Simulation summary

F2Fe2OS2Sr2 (I4/mmm) | r2SCAN | ρ 4.62 g/cc | formation energy with respect to competing phases 29 meV/atom | atomisation energy per atom 4.98 eV atom⁻¹
Au2KP3 (C2/c) | r2SCAN+rVV10 | average volume per atom 21.5 A^3/atom
AgBr2Na (R-3m) | r2SCAN | formation energy per atom -1.12 eV atom⁻¹
NiO (nickel(II) oxide) (P63/mmc), element: O | r2SCAN+U | electric field gradient Vzz at the O site 1.39 10²¹ V/m² | ηQ(O) 0.00 | ¹⁷O quadrupolar coupling constant 0.86 MHz | highest zero-field quadrupolar transition frequency of ¹⁷O 0.26 MHz
Cr4Er2O15 (P-3) | r2SCAN+U (remark: 4f moments left out) | magnetic moment per atom 0.00 Bohr magnetons per atom
FeZrF6 (Immm) | r2SCAN+U (remark: the crystal is unstable) | decomposition energy per F2 released 7.44 eV per molecule
HO5PV (C2/c) | r2SCAN (remark: the magnetic order is undecided) | magnetic moment per atom 0.12 Bohr magnetons per atom
Fe2NbP2 (I4/mmm) | r2SCAN | average volume per atom 12.0 A^3/atom
Sb5U3V (P63/mcm) | PBE | magnetic moment per atom 1.00 Bohr magnetons per atom
FeMnSe2 (P42/nmc) | r2SCAN+rVV10 (remark: the magnetic order is undecided) | maximum local magnetic moment 3.95 μ_B | saturation magnetization 0.00 T | E(lowest non-FM order) − E(FM) -350 meV per magnetic atom
monoclinic sodium manganese dioxide | r2SCAN+rVV10 | maximum local magnetic moment 3.21 μ_B | saturation magnetization 0.00 T | E(lowest non-FM order) − E(FM) -75 meV per magnetic atom; vs experiment: ordered moment = 2.92 μB (for Mn, neutron powder diffraction)
B2Ni3Sr (P6/mmm) | r2SCAN | calculated band gap Eg 0.00 eV
Rb2Mn2Pd3Br12 (P21/m) | r2SCAN+U+rVV10 | formation energy per atom -0.98 eV atom⁻¹
Ac2FeMnO6 (I4/m) | r2SCAN+U | maximum local magnetic moment 3.91 μ_B | saturation magnetization 0.00 T | E(lowest non-FM order) − E(FM) -105 meV per magnetic atom
ZnIn2S4 (ZIS) (Cmmm) | PBE | ρ 4.62 g/cc | formation energy with respect to competing phases 224 meV/atom | atomisation energy per atom 2.98 eV atom⁻¹ | total DOS at the Fermi energy 0.44 per eV per atom; vs experiment: ZnIn2S4 ((III)a layered polytype, R3m): density = 4.42 g/cm³
BiLi3N2 (P-3m1) | r2SCAN | average volume per atom 10.8 A^3/atom